Simulation summary

Formula & Space group & System & experiment & Method & Remark & Work function Φ [eV] \\
\hline
(100) Sc2Cu2Zn3 surface & C2/m & thickness t = 12.5 Å & - & HSE06 hybrid DFT & - & 3.38 \\
(110) Ta8Cr surface & I4/mmm & thickness t = 20.6 Å & - & r2SCAN meta-GGA & - & 4.86 \\
Ta2Mo5 & R-3m & (0001) surface, 6.4 Å film & - & HSEsol+SOC & - & 4.08 \\
(11-20) PtCoGe surface & P3m1 & thickness t = 4.0 Å & - & r2SCAN meta-GGA & doubtful & 4.65 \\
(010) Sc6ZnAl5 surface & Cmmm & thickness t = 14.2 Å & - & r2SCAN meta-GGA & - & 3.73 \\
Ti4TaN4 & I4/m & (100) surface, 13.3 Å film & - & DFT (PBEsol) & - & 3.04 \\
(100) Ti2RhSi2 surface & P4/mbm & thickness t = 9.1 Å & - & r2SCAN meta-GGA & - & 4.17 \\
(10-10) Sc4PdCu2Ga surface & R-3m & thickness t = 4.0 Å & - & HISS & - & 3.27 \\
(11-20) HfTi3C2As2 surface & P3m1 & thickness t = 6.4 Å & - & r2SCAN+SOC & - & 4.00 \\
(110) RuFeIrSi surface & F-43m & thickness t = 8.3 Å & - & r2SCAN meta-GGA & - & 4.91 \\
(001) MgLa2 surface & Cmcm & thickness t = 8.6 Å & - & SCAN+rVV10 & doubtful: the cells may differ in a second way, such as a distortion that only some of them made, so their differences needn't come from the stated change & 3.18 \\
TiTe2 & P63mc & sheet, 2 layers & TiTe2 (1T-CdI2 type, P-3m1): work function 5.5 eV ((001) face, very-low-energy electron diffraction) & DFT-LDA & doubtful: the result may have an error that comes from the set-up or the analysis & 5.19 \\